A neutral Pb-on-Zr antisite defect in a sheet of F2PbS2Zr (cell size N_atoms = 24) was studied in GGA-PBEsol, where its height between the outermost atoms equals 6.105 Å, its mean outward shift of the defect site's first shell of neighbours equals 0.542 Å and its largest shift of a host atom equals 1.882 Å. ordered Zr0.5Ti0.5SiN2O [P1] was studied in GGA-PBE (remark: doubtful: the cell and its end members may not have kept one structure), where its energy of mixing from TiSiN2O and ZrSiN2O in the Cc structure equals 13.12 meV/atom. A sheet of BiNbC2 (bismuth niobium carbide) [R3m] (2-layer) was studied in PBE+D3(BJ), where its mean distance to the nearest neighbour equals 2.117 Å, its height between the outermost atoms equals 10.86 Å and its mean spacing of the layers equals 7.188 Å. Within PBE+D3(BJ), a sheet of SSeW [R3m] (2-layer) is found to have a cleavage energy of 0.63 J/m². Within r²SCAN, a neutral Hf-on-V antisite in C15 HfV2 [Fd-3m] (24-atom cell, V-rich) is found to have a formation energy of 0.39 eV. Within revTPSS, Ta3NbV2N6 [P3] (remark: doubtful: it includes the strain energy of another functional's geometry) is found to have an energy of mixing from TaVN2 and TaNbN2 in the P-6 structure of 10.75 meV/atom. The (0001) surface of C40 NbSi2 [P6222] (10.9 Å film) was studied in DFT-LDA, where its density of states within about 0.2 eV of the Fermi level equals 0.776 states/eV per atom. Within PET-OMAD-S (machine-learned potential), La2NP [P4/mmm] is found to have an energy of mixing from LaN and LaP in the Fm-3m structure of 190.2 meV/atom. Within mBJ, AsBa6N2P [Fm-3m] is found to have a hole mass (harmonic mean over directions) of 0.513 m_e. Within GGA-PBE, a neutral Ti-on-Sn antisite in TiSnS4 [I-4] (30-atom cell, from the pure elements) (remark: doubtful: it includes the strain energy of another functional's geometry) is found to have a formation energy of -2.80 eV. A (001) slab of cubic GaS8V4 (4.8 Å slab) was studied in GGA-PBEsol, where its largest spin moment on one atom equals 0.704 μB. A (110) slab of ordered InP0.5As0.5 [I-42d] (8.6 Å slab) was studied in r²SCAN, where its electron affinity equals 3.92 eV. Experiment gives SeSn (orthorhombic (GeS-type, Pnma)) an electron affinity of 4.03 eV ((100) face, photoemission plus optical absorption). Within r2SCAN+rVV10, a sheet of orthorhombic SeSn [Pnma] (1-layer) is found to have an electron affinity of 3.31 eV. In the lab, TlSe (I4/mcm) shows a band gap of 0.73 eV (tetragonal, single crystal, indirect, optical absorption). TlSe [I4/mcm] was studied in DFT-LDA, where its computed band gap equals 0.00 eV. A sheet of ordered W0.5Mo0.5Se2 [Pmma] (3-layer) was studied in DFT-LDA, where its ionization energy equals 5.18 eV. Within GGA-PBE, the (100) surface of In3P2As [I-4m2] (4.3 Å film) is found to have a mean distance to the nearest neighbour of 2.532 Å and a shortest distance between two atoms of 2.505 Å.